formula & symmetry & system & theory & remark & result & measured \\
\hline
Si$_{3}$C & R3m & - & DFT (PBEsol) & - & density of states within about 0.2 eV of the Fermi level 0.230 states/eV per atom; mean Fermi velocity 8.294 10⁵ m/s & - \\
Pd$_{3}$Co$_{4}$ & - & (100)-oriented film, t$_{film}$ ≈ 10 Å, surface ∥ parent {211}_cubic, outermost Pd → Pt & r²SCAN+rVV10 & - & density of states within about 0.2 eV of the Fermi level 0.831 states/eV per atom; spin polarisation near the Fermi level -67.04 %; largest spin moment on one atom 2.156 μB & - \\
SnTiS$_{2}$Se$_{2}$ & P2/m & - & PBE+D3(BJ) & - & density of states within about 0.2 eV of the Fermi level 0.253 states/eV per atom & - \\
Bi$_{2}$O$_{2}$Te (bismuth oxytelluride) & I4/mmm & (100) surface, t$_{film}$ = 5.9 Å & DFT (PBE) & - & density of states within about 0.2 eV of the Fermi level 0.178 states/eV per atom & - \\
B2 nickel monoaluminide & Pm-3m & - & DFT (PBEsol) & - & density of states within about 0.2 eV of the Fermi level 0.426 states/eV per atom & - \\
GaNi$_{2}$As & Pmn2$_{1}$ & (100) surface, t$_{film}$ = 5.1 Å & DFT (PBE) & - & density of states within about 0.2 eV of the Fermi level 0.658 states/eV per atom & - \\
BaFe2S3 & Cmcm & (110) surface, 6.6 Å film & DFT-LDA & doubtful & density of states within about 0.2 eV of the Fermi level 0.820 states/eV per atom & - \\
ZrHfSi$_{4}$ & Pmma & (100) surface, t$_{film}$ = 3.7 Å & DFT (PBE) & - & density of states within about 0.2 eV of the Fermi level 0.595 states/eV per atom & - \\
Al$_{4}$CuRh & I422 & (100) surface, t$_{film}$ = 5.9 Å & DFT-LDA & doubtful & density of states within about 0.2 eV of the Fermi level 0.436 states/eV per atom & - \\
Al$_{3}$Ru$_{2}$ & - & (001)-oriented film, thickness of about 7 Å, with substitution of the outermost Al by Cu & PW91 & - & density of states within about 0.2 eV of the Fermi level 1.081 states/eV per atom & - \\
Fe$_{2}$SeTe & P-6m2 & (11-20) surface, t$_{film}$ = 3.9 Å & DFT (PBEsol) & - & density of states within about 0.2 eV of the Fermi level 1.436 states/eV per atom; spin polarisation near the Fermi level -47.61 %; largest spin moment on one atom 1.369 μB & - \\
In$_{3}$Te$_{4}$ & R-3m & two-dimensional structure, 2 monolayers & PBE+D3(BJ) & - & density of states within about 0.2 eV of the Fermi level 0.221 states/eV per atom & - \\
AlGaSr & - & (11-20)-oriented film, thickness of about 11 Å, with substitution of the outermost Al by In & DFT (PBE) & - & density of states within about 0.2 eV of the Fermi level 0.776 states/eV per atom & - \\
L10 CoPt & P4/mmm & - & DFT (PBE) & - & density of states within about 0.2 eV of the Fermi level 1.139 states/eV per atom; mean Fermi velocity 3.794 10⁵ m/s; spin polarisation near the Fermi level -64.51 %; largest spin moment on one atom 1.905 μB & ordered moment = 1.7 μB (for Co, on a powder) \\
Pd$_{2}$GeSi & P2$_{1}$ & (100) surface, t$_{film}$ = 14.8 Å & r2SCAN meta-GGA & - & density of states within about 0.2 eV of the Fermi level 0.348 states/eV per atom & - \\
hcp nickel & - & (0001) surface, t$_{film}$ = 16.3 Å & DFT (PBEsol) & - & density of states within about 0.2 eV of the Fermi level 2.072 states/eV per atom; spin polarisation near the Fermi level -83.15 %; largest spin moment on one atom 0.717 μB & - \\
MnNb & - & (010)-oriented film, t$_{film}$ ≈ 11 Å, surface ∥ parent {110}_cubic, outermost Mn → Fe & DFT (PBE) & - & density of states within about 0.2 eV of the Fermi level 1.028 states/eV per atom; spin polarisation near the Fermi level 15.71 %; largest spin moment on one atom 1.704 μB & - \\
alpha-calcium & - & - & PBE+D3(BJ) & - & density of states within about 0.2 eV of the Fermi level 1.279 states/eV per atom; mean Fermi velocity 3.622 10⁵ m/s & - \\
AlNiCo$_{2}$ & I4/mmm & (100) surface, t$_{film}$ = 7.1 Å & DFT (PBE) & - & density of states within about 0.2 eV of the Fermi level 1.302 states/eV per atom; spin polarisation near the Fermi level -64.44 %; largest spin moment on one atom 1.471 μB & - \\
Ag (elemental silver) & - & (111)-oriented film, thickness of about 7 Å, with substitution of the outermost Ag by Pt & WC & - & density of states within about 0.2 eV of the Fermi level 1.178 states/eV per atom & - \\
Al$_{2}$NiTa & I-4m2 & - & DFT-LDA & - & density of states within about 0.2 eV of the Fermi level 0.791 states/eV per atom; mean Fermi velocity 3.203 10⁵ m/s & - \\
ZrTaC2 & R-3m & (10-10) surface, 3.7 Å film & DFT (PBEsol) & - & density of states within about 0.2 eV of the Fermi level 0.354 states/eV per atom & - \\
Ru2PtNi & P4mm & - & DFT (PBEsol) & - & density of states within about 0.2 eV of the Fermi level 1.250 states/eV per atom; mean Fermi velocity 3.663 10⁵ m/s & - \\
ScLa$_{3}$ & - & (0001)-oriented film, ~8 Å thick & DFT-LDA & - & density of states within about 0.2 eV of the Fermi level 2.065 states/eV per atom & - \\
AlAg$_{2}$Mg & Fm-3m & (110) surface, t$_{film}$ = 4.6 Å & DFT (PBEsol) & - & density of states within about 0.2 eV of the Fermi level 0.299 states/eV per atom & - \\
PdGa2Al2Ge & R3m & (11-20) surface, 4.3 Å film & DFT (PBEsol) & - & density of states within about 0.2 eV of the Fermi level 0.379 states/eV per atom & - \\
WP (tungsten phosphide) & - & (11-20)-oriented film, thickness of about 10 Å, with substitution of the outermost P by C & DFT (PBEsol) & - & density of states within about 0.2 eV of the Fermi level 0.505 states/eV per atom & - \\
dhcp aluminum & - & (0001) surface, t$_{film}$ = 16.5 Å & DFT-LDA & - & density of states within about 0.2 eV of the Fermi level 0.421 states/eV per atom & - \\
WMoTe4 & Pmn21 & sheet, 1 layer & optB86b-vdW & - & density of states within about 0.2 eV of the Fermi level 0.198 states/eV per atom & - \\
Au$_{4}$Cr & I4/m & - & PW91 & - & density of states within about 0.2 eV of the Fermi level 0.514 states/eV per atom; spin polarisation near the Fermi level 29.71 %; largest spin moment on one atom 3.568 μB & ordered moment = 3.2 μB (Au4X structure, for Cr, literature magnetic measurement) \\
RuSc & - & (110)-oriented film, thickness of about 9 Å, with substitution of the outermost Sc by Ti & LDA+SOC & - & density of states within about 0.2 eV of the Fermi level 0.885 states/eV per atom & - \\
NiCoSi$_{2}$ & Pmm2 & - & r²SCAN+rVV10 & - & density of states within about 0.2 eV of the Fermi level 0.239 states/eV per atom; mean Fermi velocity 5.323 10⁵ m/s; spin polarisation near the Fermi level -26.27 %; largest spin moment on one atom 0.531 μB & - \\